Simulation summary

## MnPb2TeO6 (Fm-3m, no. 225)
vdW-DF2 results
remark: not the ground state; doubtful; without LO-TO splitting
highest Γ-point phonon frequency: 581 cm^-1

## InFrTe2 (P6_3/mmc, no. 194)
PBEsol results
remark: without LO-TO splitting
highest Γ-point phonon frequency: 158 cm^-1

## Cu2HfMg (P4/mmm, no. 123)
PBEsol results
remark: without LO-TO splitting
highest Γ-point phonon frequency: 260 cm^-1

## CuNiMn (I4mm, no. 107)
MACE-MPA-0 (machine-learned potential) results
remark: without LO-TO splitting
highest Γ-point phonon frequency: 223 cm^-1

## LuCsSe2 (P-3m1, no. 164)
r2SCAN results
remark: without LO-TO splitting
highest Γ-point phonon frequency: 170 cm^-1

## ZnNi6W (P4/mmm, no. 123), ε_biax = -1% in the (001) plane
HSE06 results
remark: without LO-TO splitting
highest Γ-point phonon frequency: 285 cm^-1

## Mg2Cd2STe2Se (Amm2, no. 38)
r2SCAN results
remark: without LO-TO splitting
highest Γ-point phonon frequency: 297 cm^-1

## Ag4Si (I-42m, no. 121)
r2SCAN results
remark: without LO-TO splitting
highest Γ-point phonon frequency: 332 cm^-1

## IrZrLiSi (F-43m, no. 216)
PET-MAD-S 1.6 (machine-learned potential) results
remark: without LO-TO splitting
highest Γ-point phonon frequency: 380 cm^-1

## Tl4CdP4S (R3m, no. 160)
PBEsol results
remark: without LO-TO splitting
highest Γ-point phonon frequency: 305 cm^-1

## Pt2Mo (Immm, no. 71), ε_biax = +1.6% in the (100) plane
r2SCAN results
remark: without LO-TO splitting
highest Γ-point phonon frequency: 166 cm^-1

## LaCoH6 (R-3m), -0.5% biaxial strain in the (0001) plane
r2SCAN results
remark: without LO-TO splitting
highest Γ-point phonon frequency: 1980 cm^-1

## RhYLiSb (F-43m, no. 216)
PBEsol results
remark: without LO-TO splitting
highest Γ-point phonon frequency: 343 cm^-1

## SeO2 (Pmc2_1, no. 26)
PET-OMAD-S+D3(BJ) (machine-learned potential) results
remark: without LO-TO splitting
highest Γ-point phonon frequency: 889 cm^-1

## YHfIr2 (P4/mmm)
SevenNet-l3i5 (machine-learned potential) results
remark: without LO-TO splitting
highest Γ-point phonon frequency: 176 cm^-1

## Ag2KSbSe4 (I-42m, no. 121), ε_biax = -1% in the (100) plane
r2SCAN results
remark: without LO-TO splitting
highest Γ-point phonon frequency: 246 cm^-1

## RbBiSeTe (R3m)
r2SCAN results
remark: without LO-TO splitting
highest Γ-point phonon frequency: 143 cm^-1

## Nb2Ta2CN (P3m1, no. 156), ε_biax = -2% in the (11-20) plane
PET-OMat-S (machine-learned potential) results
remark: without LO-TO splitting
highest Γ-point phonon frequency: 659 cm^-1

## Ga4In2P3Sb3 (P3m1, no. 156)
PET-OMAD-S (machine-learned potential) results
remark: without LO-TO splitting
highest Γ-point phonon frequency: 344 cm^-1

## GaScMgS4 (Imma, no. 74)
r2SCAN results
remark: without LO-TO splitting
highest Γ-point phonon frequency: 388 cm^-1

## Ga4BAs5 (I-4m2, no. 119)
GFN1-xTB (tight binding) results
remark: without LO-TO splitting
highest Γ-point phonon frequency: 512 cm^-1

## Ge3Si5 (R3m, no. 160), +1.6% strain along the [0001] axis, no transverse cell relaxation
r2SCAN results
remark: without LO-TO splitting
highest Γ-point phonon frequency: 489 cm^-1

## 1T-NbTe2, P = 1 GPa
HSE06+D3(BJ) results
remark: without LO-TO splitting
highest Γ-point phonon frequency: 286 cm^-1
lab value: NbTe2 (monoclinic distorted 1T, C2/m) at ambient pressure: highest zone-centre phonon 254.1 cm⁻¹ (Raman spectroscopy)

## PtPd2V (P4/mmm, no. 123)
SevenNet-l3i5 (machine-learned potential) results
remark: without LO-TO splitting
highest Γ-point phonon frequency: 224 cm^-1

## CuGe2As3 (Imm2, no. 44)
PBEsol results
remark: without LO-TO splitting
highest Γ-point phonon frequency: 272 cm^-1

## Al4GaP2As3 (I-4m2, no. 119)
r2SCAN results
remark: without LO-TO splitting
highest Γ-point phonon frequency: 440 cm^-1

## Ti3Al2 (R-3m)
PBEsol results
remark: without LO-TO splitting
highest Γ-point phonon frequency: 348 cm^-1

## Ag4IrCu (I422)
BEEF-vdW results
remark: without LO-TO splitting
highest Γ-point phonon frequency: 246 cm^-1

## Mo2ZrO8 (C2/c, no. 15), uniaxial strain ∥ [100]: +1%
PBEsol results
remark: without LO-TO splitting
highest Γ-point phonon frequency: 1001 cm^-1

## AuO (P4_2/mmc, no. 131)
r2SCAN results
remark: without LO-TO splitting
highest Γ-point phonon frequency: 422 cm^-1

## PtNb (Amm2, no. 38)
MACE-MPA-0 (machine-learned potential) results
remark: without LO-TO splitting
highest Γ-point phonon frequency: 162 cm^-1

## AuPdSrSi2 (I-4m2, no. 119), uniaxial strain ∥ [110]: -2.4%
MACE-MPA-0 (machine-learned potential) results
remark: without LO-TO splitting
highest Γ-point phonon frequency: 315 cm^-1